[Boltzmann equation in the hybrid HSE06] BaBe2Si2O7 (Pmn2_1): share of the lattice thermal conductivity that is tunnelling between modes at 300 K by the Boltzmann equation in HSE06 = 7.58 %, ratio of the best direction's lattice thermal conductivity to the worst's at 300 K by the Boltzmann equation in HSE06 = 1.29, lattice thermal conductivity in its worst direction at 300 K by the Boltzmann equation in HSE06 = 4.06 W/(m K), mean width of the phonons, as a share of their frequency, in HSE06 at 300 K = 1.3 %, mean lattice thermal conductivity at 300 K by the Boltzmann equation in HSE06 = 4.81 W/(m K)
[Boltzmann equation in the hybrid HSE06] ordered Sc0.25Al0.75N (Cm): share of the lattice thermal conductivity that is tunnelling between modes at 300 K by the Boltzmann equation in HSE06 = 0.15 %, ratio of the best direction's lattice thermal conductivity to the worst's at 300 K by the Boltzmann equation in HSE06 = 1.51, lattice thermal conductivity in its worst direction at 300 K by the Boltzmann equation in HSE06 = 71.05 W/(m K), mean width of the phonons, as a share of their frequency, at 300 K by the Boltzmann equation in HSE06 = 0.32 %, mean lattice thermal conductivity in HSE06 at 300 K = 85.21 W/(m K)
[Boltzmann equation in the hybrid HSE06] alpha-dizirconium oxide phosphate: share of the lattice thermal conductivity that is tunnelling between modes at 300 K by the Boltzmann equation in HSE06 = 6.72 %, ratio of the best direction's lattice thermal conductivity to the worst's at 300 K by the Boltzmann equation in HSE06 = 2.58, lattice thermal conductivity in its worst direction at 300 K by the Boltzmann equation in HSE06 = 3.44 W/(m K), mean width of the phonons, as a share of their frequency, at 300 K by the Boltzmann equation in HSE06 = 1.79 %, mean lattice thermal conductivity in HSE06 at 300 K = 6.05 W/(m K) [lab value: Zr2O(PO4)2 (β, Cmce): thermal conductivity 4.01 W/(m K) (ceramic, 298 K, about 96% dense)]
[Boltzmann equation in the hybrid HSE06] Nb2O5 (C2) (remark: relaxed again into space group C2/m, with a volume 57% larger than its try's): share of the lattice thermal conductivity that is tunnelling between modes at 300 K by the Boltzmann equation in HSE06 = 15.61 %, ratio of the best direction's lattice thermal conductivity to the worst's at 300 K by the Boltzmann equation in HSE06 = 2.42, lattice thermal conductivity in its worst direction at 300 K by the Boltzmann equation in HSE06 = 1.78 W/(m K), mean width of the phonons, as a share of their frequency, at 300 K by the Boltzmann equation in HSE06 = 6.95 %, mean lattice thermal conductivity at 300 K by the Boltzmann equation in HSE06 = 3.43 W/(m K), mean lattice thermal conductivity in HSE06 at 300 K in grains of 20 nm = 2.37 W/(m K) [lab value: Nb2O5 (amorphous): thermal conductivity 1.1 W/(m K) (film, 298 K, after heating to 500 C, picosecond thermoreflectance)]
[Boltzmann equation in the hybrid HSE06] Y6C2O2N (C2/m): share of the lattice thermal conductivity that is tunnelling between modes at 300 K by the Boltzmann equation in HSE06 = 3.49 %, mean width of the phonons, as a share of their frequency, at 300 K by the Boltzmann equation in HSE06 = 1.74 %
[Boltzmann equation in the hybrid HSE06] Sc2GeTe4 (C2/m): share of the lattice thermal conductivity that is tunnelling between modes at 300 K by the Boltzmann equation in HSE06 = 21.82 %, ratio of the best direction's lattice thermal conductivity to the worst's at 300 K by the Boltzmann equation in HSE06 = 1.34, lattice thermal conductivity in HSE06 at 300 K in the worst direction = 0.78 W/(m K), mean width of the phonons, as a share of their frequency, at 300 K by the Boltzmann equation in HSE06 = 6.59 %, mean lattice thermal conductivity at 300 K by the Boltzmann equation in HSE06 = 0.89 W/(m K)
[Boltzmann equation in the hybrid HSE06] ScCrTeO6 (P-31c): share of the lattice thermal conductivity that is tunnelling between modes at 300 K by the Boltzmann equation in HSE06 = 2.21 %, mean width of the phonons, as a share of their frequency, at 300 K by the Boltzmann equation in HSE06 = 0.84 %
[Boltzmann equation in the hybrid HSE06] delafossite LaCuO2: share of the lattice thermal conductivity that is tunnelling between modes at 300 K by the Boltzmann equation in HSE06 = 1.00 %, ratio of the best direction's lattice thermal conductivity to the worst's at 300 K by the Boltzmann equation in HSE06 = 1.69, lattice thermal conductivity in its worst direction at 300 K by the Boltzmann equation in HSE06 = 14.33 W/(m K), mean width of the phonons, as a share of their frequency, at 300 K by the Boltzmann equation in HSE06 = 2.70 %, mean lattice thermal conductivity at 300 K by the Boltzmann equation in HSE06 = 17.64 W/(m K), mean lattice thermal conductivity in HSE06 at 300 K in grains of 20 nm = 3.73 W/(m K)
[Boltzmann equation in the hybrid HSE06] CuCr2O4 (I41/amd): share of the lattice thermal conductivity that is tunnelling between modes at 300 K by the Boltzmann equation in HSE06 = 7.04 %, mean width of the phonons, as a share of their frequency, at 300 K by the Boltzmann equation in HSE06 = 2.20 %
[Boltzmann equation in the hybrid HSE06] GeAsN3 (P2_1): share of the lattice thermal conductivity that is tunnelling between modes at 300 K by the Boltzmann equation in HSE06 = 0.21 %, ratio of the lattice thermal conductivity in HSE06 at 300 K in the best direction to that in the worst = 1.21, lattice thermal conductivity in HSE06 at 300 K in the worst direction = 41.73 W/(m K), mean width of the phonons, as a share of their frequency, in HSE06 at 300 K = 0.5 %, mean lattice thermal conductivity at 300 K by the Boltzmann equation in HSE06 = 46.48 W/(m K)
[Boltzmann equation in the hybrid HSE06] CuIn3Se5 (P1): share of the lattice thermal conductivity that is tunnelling between modes at 300 K by the Boltzmann equation in HSE06 = 3.33 %, ratio of the best direction's lattice thermal conductivity to the worst's at 300 K by the Boltzmann equation in HSE06 = 1.52, lattice thermal conductivity in its worst direction at 300 K by the Boltzmann equation in HSE06 = 2.19 W/(m K), mean width of the phonons, as a share of their frequency, at 300 K by the Boltzmann equation in HSE06 = 2.57 %, mean lattice thermal conductivity in HSE06 at 300 K = 2.78 W/(m K)
[Boltzmann equation in the hybrid HSE06] chalcopyrite copper thiogallate (I-42d): share of the lattice thermal conductivity that is tunnelling between modes at 300 K by the Boltzmann equation in HSE06 = 2.00 %, ratio of the best direction's lattice thermal conductivity to the worst's at 300 K by the Boltzmann equation in HSE06 = 1.13, lattice thermal conductivity in its worst direction at 300 K by the Boltzmann equation in HSE06 = 8.99 W/(m K), mean width of the phonons, as a share of their frequency, at 300 K by the Boltzmann equation in HSE06 = 3.30 %, mean lattice thermal conductivity in HSE06 at 300 K = 9.39 W/(m K) [lab value: thermal conductivity 9.3 W/(m K) (295 K)]